Simulation summary

crystal; symmetry; case; functional; remark; result; experiment
La2Ru4ZnGe3; P-4m2, #115; -; MACE-MPA-0 (machine-learned potential); -; formation energy -0.50 eV/atom; -
chalcopyrite CuGaTe2; I-42d; +3% uniaxial strain along [100]; TASK; -; computed band gap 1.02 eV; unstrained CuGaTe2 (chalcopyrite, I-42d): band gap = 1.24 eV (direct)
LaThN2I; P21/m, #11; at a pressure of 1 GPa; MACE-MPA-0 (machine-learned potential); -; volume 25.6 Å³/atom; -
CuCdGaS3; Cm, #8; -; SevenNet-l3i5 (machine-learned potential); -; volume 21.3 Å³/atom; -
Sr2AsCl; R-3m, #166; -; DFT-PBEsol; -; lowest optical phonon at the zone centre (negative if imaginary) 86.29 cm⁻¹; -
PdAuNiSn2; P3m1, #156; -; DFT-PBEsol; without LO-TO splitting; highest zone-center phonon frequency 212 cm-1; -
Pt3TeS5; Cm, #8; +1.5% strain applied along the [010] axis; r2SCAN+D3(BJ); -; "lattice constant a 11.95 Å; lattice constant b 3.682 Å; lattice constant c 8.194 Å; density 8.140 g/cm³; mean distance to the nearest neighbour 2.415 Å; shortest distance from Pt to its first shell of neighbours 2.361 Å"; -
Cu2Sc2STe3; C2, #5; (100) in-plane biaxial strain of +1%; r2SCANh+SOC; -; "computed smallest direct gap 1.107 eV; energy relative to the unstrained cell 1.381 meV/atom; mean in-plane stress, positive in tension 0.921 GPa"; -
Zn2OSe; I-42d, #122; -; hybrid DFT (HSE06); -; mean electron effective mass 0.15 m_e; -
HfTeSe2S2; P-1; -; SevenNet-l3i5+D3(BJ) (machine-learned potential); -; "shear modulus (Hill average) 17.11 GPa; Young's modulus (Hill average) 43.56 GPa; highest zone-centre vibration of the computed cell 307.1 cm⁻¹; energy of mixing from HfTeSe4 and HfTeS4 in the C2/m structure 4.341 meV/atom; Poisson's ratio (Hill average) 0.273"; -
Mo3B4; Immm, #71; -; r2SCAN-L; -; density of states within about 0.2 eV of the Fermi level 0.456 states/eV per atom; -
Cu2Pt; Cmcm, #63; -; hybrid DFT (HSE06); -; volume 13.2 Å³/atom; -
Ti2MoPd; Fm-3m, #225; -; DFT (LDA); -; formation energy -0.44 eV/atom; -
Rb2KTlI4; P2/m; +1.2% uniaxial strain along [100]; DFT (r2SCAN); -; volume 47.5 Å³/atom; -
CuAg2C3N3Se2S; Cm, #8; -; DFT (r2SCAN); -; "hole mass (harmonic mean over directions) 0.670 m_e; highest zone-centre vibration of the computed cell 2202 cm⁻¹; energy of mixing from CuAg2C3N3S3 and CuAg2C3N3Se3 in the Cm structure 1.353 meV/atom"; -
Zn3ScAlS6; R3m; -; r2SCAN+D3(BJ); -; formation energy -1.21 eV/atom; -
TiMo2Sb; P42/mmc, #131; -; optB88-vdW; doubtful: it includes the strain energy of another functional's geometry; formation energy -0.13 eV/atom; -
AlB2-type niobium diboride; P6/mmm, #191; -; DFT-PBEsol; -; elastic Debye temperature 889.4 K; Debye temperature = 701 K
TaNbAsSb; Pc, #7; -; PET-OMAD-S (machine-learned potential); -; lowest optical phonon at the zone centre (negative if imaginary) 77.93 cm⁻¹; -
Na2CuAg3Cl6; C2, #5; (100) in-plane biaxial strain of -2.4%; hybrid DFT (HSE06); -; computed band gap 2.72 eV; -
ordered Cd0.25Zn0.75S; P-4m2, #115; constrained to the CdZn3Se4 lattice; B3LYP; -; computed smallest direct gap 2.535 eV; Cd0.25Zn0.75S (alloy, P63mc): band gap = 3.2 eV (film, optical absorption)
LaRh2Si2N; I4/mmm; +4.5% biaxial strain in the (100) plane, other dimensions held; HISS; -; computed band gap 0.00 eV; -
NiCu8; I4/mmm, #139; -; DFT (LDA); -; density of states within about 0.2 eV of the Fermi level 0.341 states/eV per atom; -
rhombohedral LaFeO3; R-3c; -; DFT (r2SCAN); -; volume 12.2 Å³/atom; LaFeO3 (Pnma): volume = 12.11 Å³/atom (diffraction)